First-principles data

Ba2ZrTiO6 (P4/mmm) by PBE0 → computed bandgap 4.55 eV; vs lab value: Ba2ZrTiO6 (alloy, Pm-3m): band gap = 3.3 eV (diffuse reflectance)
CdCl2-type I<sub>2</sub>Ni by rev-vdW-DF2 (remark: not the ground state) → E<sub>f</sub> -0.41 eV/atom; vs lab value: formation enthalpy = -22.4 kcal/mol (298 K)
CuO<sub>2</sub>Sr (Cmcm, no. 63), -1.5% (001) biaxial strain, out-of-plane dimension fixed by PBE+D3(BJ) → computed bandgap 0.00 eV; vs lab value: CuO2Sr (Cmcm): optical gap = 1.42 eV (roughly, for light polarised along the Cu–O chains, at 300 K, by optical absorption and photoreflectance, on a single crystal)
O<sub>4</sub>SiSn (P2<sub>1</sub>, no. 4), uniaxial [100] strain of +2.4% by AM05 → directionally averaged hole effective mass (harmonic mean) 4.454 m_0